Task: estimate the DFT (PBEsol) result for SrO2 (space group C2/c) (at 7.5 GPa) (remark: without LO-TO splitting).
Answer: ω_max(Γ) 972 1/cm
When SrO2 (I4/mmm) at ambient pressure is measured, the highest zone-centre phonon is 865 cm⁻¹ (powder, Raman).

Q: What does r2SCAN+D3(BJ) give for GeAsSe (space group Pnna) (biaxially strained by +3% in the (001) plane) (remark: without LO-TO splitting)?
A: The ω_max(Γ) is 311 1/cm.

Task: estimate the DFT (PBEsol) result for NbAu2 (space group I4/mmm) (remark: without LO-TO splitting).
Answer: ω_max(Γ) 196 1/cm

Q: What does r2SCAN meta-GGA give for CoSn2 (space group I4/mcm) (uniaxially strained by +1.5% along [110]) (remark: without LO-TO splitting)?
A: The ω_max(Γ) is 224 1/cm.